Calculations on ordered Ga₀.₇₅Al₀.₂₅N (P3m1) (-1.5% uniaxial strain along [0001]) with GW (G₀W₀@PBE) yield a calculated direct gap Eg,dir of 3.414 eV. When Ga0.75Al0.25N (alloy, P63mc) is measured, the band gap is 3.95 eV (film, 106 nm, 300 K, spectroscopic ellipsometry).
Calculations on Zr₆NiTe₂ (P6̄2m) with LDA yield an a-axis lattice constant of 7.590 Å, a c-axis length of 3.637 Å, a theoretical density of 7.882 g/cc and a mean nearest-neighbor separation of 2.772 Å.
With LAK, we obtain for MgZn₂O₃ (Imm2) a calculated direct gap Eg,dir of 2.196 eV. When MgZn2O3 (alloy, P63mc) is measured, the band gap is 3.99 eV (film, optical transmission).
Calculations on Au₂SiP₂ (Cmcm) (at 4.5 GPa) with GGA-PBEsol yield a DOS near EF (about ±0.2 eV) of 0.323 states/eV per atom.
Calculations on ordered NbAs₀.₂₅P₀.₇₅ (C2) (-3% uniaxial strain along [010]) with GGA-PBE yield a calculated bandgap of 0.0 eV.
With r²SCAN, we obtain for ordered AlSb₀.₅As₀.₅ (P4̄m2) a calculated bandgap of 1.1 eV.
Calculations on VMn₂Tl (Fm3̄m) with MACE-MPA-0 (machine-learned potential) yield a B0 of 107 GPa.
Calculations on a two-dimensional crystal of ZnTeMoO₆ with r²SCAN yield a direction-averaged hole mass mh (harmonic mean) of 3.691 m_e.
With LDA, we obtain for InGaMgO₄ (R3m) a calculated bandgap of 2.1 eV.
Calculations on Ag2CuSn (Pmm2) (+1% uniaxial strain along [001], other dimensions held) with GGA-PBEsol yield a DOS near EF (about ±0.2 eV) of 0.274 states/eV per atom, a strain energy per atom of 0.650 meV/atom and a uniaxial stress σ (positive in tension) of 1.303 GPa.
Calculations on PbGe₇ (P3m1) with MACE-MPA-0 (machine-learned potential) yield a ΔHf of 0.1 eV per atom.
Calculations on Ge₂As₂STe₄ (R3m) with HSE yield a calculated direct gap Eg,dir of 0.643 eV.
Calculations on ordered CsSnCl₁.₅I₁.₅ (P4̄m2) with GGA-PBE yield a V/N of 44 A^3/atom.
Calculations on magnesium telluride (P6₃mc) with PBE0 yield a calculated bandgap of 3.9 eV. In the lab, MgTe (zincblende, F-43m) shows a band gap of 3.4 eV (direct, low temperature).
Calculations on cubic perovskite calcium zirconate (at 4.5 GPa) with GGA-PBEsol yield a calculated direct gap Eg,dir of 3.576 eV.
With SevenNet-0 (machine-learned potential), we obtain for ordered Ba₀.₅Ca₀.₅ZrO₃ (P4/mmm) a ΔHf of -3.2 eV per atom.